DFT results

| compound | symmetry | case | method | calculated bandgap [eV] | lab value |
|---|---|---|---|---|---|
| LuVNO | P4/mmm, no. 123 | - | r²SCAN | 1.02 | - |
| CsNa2P | Fm-3m | - | GW (G0W0@HSE06) | 2.14 | - |
| orthorhombic PbBr2 | - | - | GGA-PBEsol | 3.05 | band gap 4.23 eV (from exciton spectrum) |
| Hf3Co2Li3 | P-62m, no. 189 | - | HSE | 0.00 | - |
| urea phase I (CH4N2O) | - | - | HISS | 7.49 | optical gap 6.18 eV (optical data) |
| Pb5SiC4 | R3m, no. 160 | - | rev-vdW-DF2 | 0.00 | - |
| AgInGa5 | P4/mmm, no. 123 | (110) in-plane biaxial strain of +2.4% | HSE | 0.00 | - |
| C15b MgCu4Sn | - | [001] axis strained uniaxially by -0.75% | GGA-PBEsol | 0.00 | - |
| C26H18N4Ni | Cmc2_1, no. 36 | - | TASK | 1.72 | - |
| Ni2GaSnAl | P2/m, no. 10 | - | HISS | 0.00 | - |
| ordered Cd0.625Hg0.375S | P3m1, no. 156 | P3m1 ordered phase, 38% dissimilar pairs | r²SCAN | 0.71 | - |
| Ge2Si3C7 | Amm2 | at 2 GPa | HSE | 0.00 | - |
| RbZn2Br5 | C2, no. 5 | - | HSE | 4.71 | - |
| cubic Laves phase EuRh2 | - | -3.6% biaxial strain parallel to (001), zero out-of-plane strain | PBEsol+SOC | 0.00 | - |
| TiMoInC | P6_3mc, no. 186 | - | MVS | 0.00 | - |
| Zr2NbSi2 | P4/mbm, no. 127 | - | WC | 0.00 | - |
| SbBS | R-3m, no. 166 | - | rVV10 | 0.00 | - |
| hexagonal NiSe | P63/mmc | - | r²SCAN+SOC | 0.00 | - |
| Al7PAs4Sb2 | R3m, no. 160 | - | B3LYP | 1.66 | - |
| PbGe3Te4 | R3m, no. 160 | - | r²SCAN | 0.72 | - |
| CuAlSSe | I2_12_12_1, no. 24 | (010) in-plane biaxial strain of +1% | HSE | 2.65 | - |
| Ti2Nb3CrN6 | P3m1, no. 156 | constrained to the Hf2Nb3CrN6 lattice | HSE | 0.00 | - |
| CsCl-type InTe | - | - | GW (G0W0@PBEsol) | 0.00 | InTe (tetragonal TlSe-type, I4/mcm): band gap 0.4 eV (77 K, scanning tunnelling spectroscopy) |
| BaZn2As2 | P-3m1, no. 164 | - | LDA | 0.25 | BaZn2As2 (tetragonal ThCr2Si2-type (beta), I4/mmm): band gap 0.23 eV (ceramic, four-probe dc conductivity) |